DFT results

optB86b-vdW predicts that tetragonal TaVSe5 (tantalum vanadium selenide) [I4mm] has a net moment of 0.0 μB per atom.
r2SCAN+rVV10 predicts that orthorhombic Ag-Cu-Sn compound Ag2CuSn [Pmm2] (remark: doubtful: it includes the strain energy of another functional's geometry) has an energy of formation of 0.1 eV per atom.
PBEsol gives monoclinic BaMoO3 (barium molybdenum oxide) [C2/m] (on the lattice of BaBiO3) (remark: doubtful) a largest spin moment on one atom of 1.460 μB.
PBE+U predicts that monoclinic K2NiV2O7 (potassium nickel vanadium oxide) [P2] has an energy of formation of -2.2 eV per atom.
WC predicts that tetragonal LiNiO2 (lithium nickel oxide) [P4/mmm] (+1.5% biaxial strain in the (110) plane) has a density of states within about 0.2 eV of the Fermi level of 0.737 states/eV per atom, a mean Fermi velocity of 3.377 10⁵ m/s and a largest spin moment on one atom of 0.000 μB.
Tersoff (force field) gives monoclinic GeSi13 [Cm] a volume of 20 Å³ per atom.
rSCAN gives cubic ScB12 a volume of 8 Å³ per atom. Experiment gives it a volume of 7.80 Å³/atom (diffraction).
PBEsol predicts that NbVO4 [I-4m2] (at 5 GPa) (remark: doubtful) has a largest spin moment on one atom of 1.262 μB.
SCAN predicts that monoclinic Y2Sc2InN5 (yttrium scandium indium nitride) [C2/m] has a hole mass (harmonic mean over directions) of 0.581 m_e.
PET-OMat-S (machine-learned potential) gives tetragonal TaSi2C3 [I-4m2] a shear modulus (Hill average) of 75.50 GPa, a Young's modulus (Hill average) of 200.8 GPa, an elastic constant C11 of 367.6 GPa, an elastic constant C12 of 63.58 GPa, an elastic constant C13 of 143.1 GPa and an elastic constant C33 of 335.7 GPa.
PBE+D3 gives rhombohedral Bi2Se3 [R-3m] (at 3 GPa) (remark: without LO-TO splitting) a top optical phonon of 190 cm⁻¹. In the lab, Bi2Se3 (R-3m) at ambient pressure shows a highest zone-centre phonon of 174.5 cm⁻¹ (single crystal, Raman scattering).
PET-OMAD-S (machine-learned potential) predicts that NaTl-type CdLi [Fd-3m] has a bulk modulus of 42 GPa.
BLYP predicts that cubic perovskite RbZnF3 [Pm-3m] (+1.5% shear strain between [110] and [001]) has an energy relative to the unstrained cell of 0.388 meV/atom and a shear stress of 0.552 GPa.
PBE gives orthorhombic Pb3SiO8 [Cmmm] a volume of 13 Å³ per atom.
PBEsol gives VCoSi [F-43m] (-3% biaxial strain in the (001) plane, other dimensions held) a hole mass (harmonic mean over directions) of 0.613 m_e, an energy relative to the unstrained cell of 38.47 meV/atom and a mean in-plane stress, positive in tension of -17.00 GPa.
PBEsol gives Al2NP [P3m1] (+1% biaxial strain in the (0001) plane) (remark: without LO-TO splitting) a top optical phonon of 642 cm⁻¹.